Formula & Space group & System & Theory & Remark & Result & expt. \\
\hline
Pt$_{4}$Ni$_{5}$ & I4/mmm & - & r2SCAN+rVV10 & - & ΔH$_{f}$ -0.09 eV atom⁻¹ & - \\
Pd$_{13}$Li$_{2}$ & P$\bar{1}$ & - & r2SCAN & - & net spin moment 0.26 Bohr magnetons per atom & - \\
ScBa$_{3}$Sb$_{3}$ (11$\bar{2}$0) surface & R3c & - & r2SCAN & on (11−20), O next to Ba, H to Ba, Sb and Sc & r2SCAN final-state (FS) energy of H$_{2}$O split into neighbouring adsorbates -1.44 eV & - \\
Sn$_{2}$Ag$_{6}$Sr & P4/mmm & - & r2SCAN & - & cell volume per atom 22.1 Å³/atom & - \\
TeSe$_{2}$ & R$\bar{3}$m & - & r2SCAN+rVV10 & - & calculated E$_{g}$ (direct) 0.23 eV & - \\
VCuO$_{3}$ & C2/c & - & HSE06 & - & calculated E$_{g}$ (direct) 2.12 eV & - \\
AgPtAsS2 & Cmc21 & - & r2SCAN+rVV10 & - & density 7.67 g cm⁻³; energy above the convex hull of competing phases -7 meV/atom; cohesive energy 4.07 eV atom⁻¹ & - \\
YPd4Si2 & Pnma & (410) surface & RPBE & - & nitrogen adsorption energy calculated with the RPBE functional -0.24 eV & - \\
CaTeO4 & P2/c & - & r2SCAN & - & ΔH$_{f}$ -1.96 eV atom⁻¹ & - \\
PtRh (01$\bar{1}$2) surface & R$\bar{3}$m & sites: 1 & RPA, on RPBE's structures & - & hydrogen adsorption energy in the random phase approximation -0.45 eV; RPA adsorption energy of CO -1.49 eV; adsorption energy difference (H minus CO) in the random phase approximation 1.04 eV & - \\
BaSm2PtO5 & P4/mbm & - & r2SCAN & 4f moments left out & net spin moment 0.00 Bohr magnetons per atom & - \\
NiCa$_{2}$N$_{2}$ & I4/mmm & - & HSE06 & - & calculated bandgap energy 2.41 eV & - \\
Sc$_{3}$CsTe$_{4}$ & P6$_{3}$/mmc & - & r2SCAN & - & cell volume per atom 30.5 Å³/atom & - \\
Ti$_{7}$ZrNi$_{16}$O$_{32}$ & P$\bar{4}$3m & - & HSE06 & the magnetic order is undecided & site magnetic moment (max.) 1.71 μB; magnetization 0.64 T; min(E$_{non}$-FM) − E$_{FM}$ 1 meV per magnetic atom & - \\
Sc6Ni16Ge7 & Fm-3m & (100) surface & r2SCAN & - & E$_{surf}$ 1.86 J m-2 & - \\
Nb$_{4}$Sr$_{3}$O$_{12}$ (100) surface & Im$\bar{3}$m & - & r2SCAN & - & E$_{surf}$ 1.14 J m-2 & - \\
WNa$_{4}$O$_{5}$ (1$\bar{1}$1) surface & P$\bar{1}$ & - & RPBE & relaxed again to a volume 11% larger than its try's & hydrogen adsorption energy calculated with the RPBE functional 0.68 eV & - \\
Sc3GaN2 & P63/mmc & - & r2SCAN & - & net spin moment 0.00 Bohr magnetons per atom & - \\
Sr$_{3}$BaO$_{4}$ & Pm$\bar{3}$m & K dopant on a Sr site & r2SCAN, against HSE06's band edges & - & acceptor level position above E$_{v}$ 0.52 eV; ionization energy of the deepest defect level, measured from the nearer band edge 0.52 eV & - \\
ZrSiO4 & I41/amd & - & r2SCAN+rVV10 & - & cell volume per atom 10.9 Å³/atom & volume = 10.95 Å³/atom (diffraction) \\
CsNb3O8 & P21/m & - & a fit to the RPA's screening (on r2SCAN's bands) & - & inverse range of the dielectric screening 1.32 Å⁻¹ & - \\
Pd$_{2}$Dy$_{2}$Ge$_{3}$ & Cmcm & - & r2SCAN & - & bulk modulus B 114 GPa & - \\
Bi$_{4}$Sr$_{10}$O$_{3}$ & I4/mmm & - & r2SCAN & - & ΔH$_{f}$ -1.68 eV atom⁻¹ & - \\
SnY$_{2}$Se & I4$_{1}$/amd & - & r2SCAN+rVV10 & - & bulk modulus B 68 GPa & - \\